Computed values

crystal & space group & case & functional & remark & result & expt. \\
\hline
Al3AsSb2 & P3m1, no. 156 & - & PET-MAD-S 1.6+D3(BJ) (machine-learned potential) & without LO-TO splitting & highest zone-center phonon 362 cm-1 & - \\
GaAs & - & +2% uniaxial deformation along [110] & bond-order (force field) & without LO-TO splitting & highest zone-center phonon 302 cm-1 & unstrained GaAs (F-43m): highest zone-centre phonon 268.2 cm⁻¹ (far-infrared ellipsometry) \\
RuPdSi4 & R-3m & - & GGA-PBEsol & - & formation energy -0.35 eV/atom & - \\
Cs2LiTe3 & Cmcm, no. 63 & - & GGA-PBEsol & - & volume 45.1 Å³/atom & - \\
B20 RuSi & - & - & GGA-PBE & doubtful: the gap is so narrow that the bands may be inverted & hole mass (harmonic mean over directions) 1.884 m_e & - \\
rock-salt SnTe & Fm-3m, no. 225 & - & r²SCAN & - & volume 32.2 Å³/atom & volume 31.11 Å³/atom (diffraction) \\
KTiOSe & Pmm2, no. 25 & (100) biaxial strain, ε = +0.75% & GGA-PBEsol & - & longest distance from O to its first shell of neighbours 1.914 Å; strain normal to the (100) plane -0.356 % & - \\
SrNiMnAs2 & I-4m2, no. 119 & - & LAK & doubtful & density of states within about 0.2 eV of the Fermi level 0.445 states/eV per atom; spin polarisation near the Fermi level 75.20 %; largest spin moment on one atom 3.735 μB & - \\
Cr2PI & Pmn21, no. 31 & - & WC & - & density of states within about 0.2 eV of the Fermi level 0.661 states/eV per atom; largest spin moment on one atom 2.862 μB & - \\
InAlO3 & R3 & +1.5% biaxial strain in the (0001) plane & MACE-MPA-0 (machine-learned potential) & - & volume 11.4 Å³/atom & - \\
wurtzite BN & - & +1.5% uniaxial deformation along [0001] & HSE06@PBE & - & calculated smallest direct gap 9.885 eV & BN (hexagonal (layered), P63/mmc): smallest direct gap 6.42 eV (film, 300 K, photocurrent excitation spectroscopy) \\
TiTa2AlCo8 & P3m1 & - & GGA-PBEsol & - & formation energy -0.30 eV/atom & - \\